Calculated properties

formula  space group  case  functional  cell volume per atom [Å^3/atom]  observed
hcp silver  P6_3/mmc, no. 194  pressure: 1.5 GPa  GGA-PBEsol  16.5  Ag (P63/mmc) at ambient pressure: volume 17.81 Å³/atom (diffraction)
rhombohedral ordered Sc0.5Al0.5N  R3m, no. 160  ε_[1-100] = -0.8%, uniaxial  PET-MAD-S 1.6 (machine-learned potential)  12.4  -
rock-salt cesium chloride  Fm-3m, no. 225  -  GGA-PBEsol  40.9  volume 43.24 Å³/atom (diffraction)
C15 TaV2  Fd-3m  -  GGA-PBE  15.1  volume 15.29 Å³/atom (diffraction)